When Na$_2$CoO$_3$ (#36) is calculated with r²SCAN+U, the volumetric mass density is 3.02 g/cm3 and the formation energy with respect to competing phases is 63 meV atom⁻¹.
When CsRb2HfF7 (P4/mbm) (compare: mixture) is calculated with DFT-PBEsol, the volume V from the PBE functional revised for solids (PBEsol) is 19.40 Å³/atom and the PBEsol formation energy is -3.282 eV per atom.
We ran DFT-r2SCAN on Na2Fe(SO4)F2 (C2/c) and found that its highest magnetic moment on any atom is 3.36 μB, its spontaneous magnetization is 0.00 T and its ferromagnetic stabilization energy relative to the lowest competing magnetic order is -4 meV per magnetic atom.
We ran DFT-r2SCAN on tetragonal copper cadmium germanium selenide and found that its calculated band gap is 0.2 eV. In experiments on it, the band gap is 1.29 eV (300 K).